PBEsol gives orthorhombic Mo3W in Pmma an electronic density of states near the Fermi level (within about 0.2 eV) of 0.581 states/eV per atom.
HSEsol predicts that SrCaTi2O6 in Cmcm has a calculated VBM–CBM gap of 3.46 eV.
r2SCAN predicts that Ta3Si in P42/n (+0.8% uniaxial strain along [001]) has an average Poisson strain of -0.240 %.
Measurements on GeO2 (P42/mnm) at ambient pressure find a volume of 9.22 Å³/atom (diffraction). vdW-DF-cx predicts that rutile GeO2 in P42/mnm (at 6 GPa) has an atomic volume of 9.5 Å³/atom.
PBE predicts that trigonal HgCdSSe in P3m1 has a ρ of 6.191 g/cc, a mean NN distance of 2.610 angstrom, a unit-cell edge length a of 4.318 angstrom, a cell length c of 7.043 angstrom and an average distance from the Hg site to its 4 nearest neighbors of 2.645 angstrom.
revPBE predicts that spinel cobalt gallate (-1% [110] uniaxial strain) has a largest local magnetic moment (spin contribution) of 2.613 μB.
HSE06@PBE predicts that rhombohedral AlBN2 in R3m (+1% (0001) biaxial strain) has a calculated direct band gap of 5.394 eV.
In the lab, Ni2BaAs2O8 (R-3) shows an ordered moment of 2 μB (for Ni, 4.2 K, neutron diffraction). PW91 predicts that rhombohedral Ni2BaAs2O8 in R-3 has a largest local magnetic moment (spin contribution) of 1.531 μB.
Stillinger-Weber (force field) predicts that trigonal Hg2Cd4S5Te in P3m1 has an atomic volume of 26.2 Å³/atom.
In the lab, LaP (Fm-3m) shows a volume of 27.18 Å³/atom (diffraction). r2SCAN predicts that rock-salt lanthanum phosphide has an atomic volume of 28.0 Å³/atom.
PBEsol+D3(BJ) predicts that LiBiSCl2 in Cmcm (remark: doubtful) has a harmonic mean of the directional hole effective masses of 1.100 m₀.
MACE-MPA-0 (machine-learned potential) predicts that monoclinic IrTaO4 in P2_1/c (remark: without LO-TO splitting) has a highest phonon wavenumber at q = 0 (without LO–TO splitting) of 678 cm⁻¹.
PET-OMat-S (machine-learned potential) predicts that orthorhombic PbHgPt10Si2 in Pmmm has a softest optical mode frequency at q = 0 (negative if unstable) of 46.32 cm⁻¹.
PBEsol predicts that orthorhombic Hg4CdSe5 in Imm2 has a B_0 of 52 GPa.
LDA gives monoclinic CrAgP2Se6 in C2 a heat of formation of -0.16 eV per atom.
Measurements on GaInO3 (P63/mmc) find a volume of 11.42 Å³/atom (diffraction). LDA gives hexagonal GaInO3 in P6_3/mmc an atomic volume of 11.4 Å³/atom.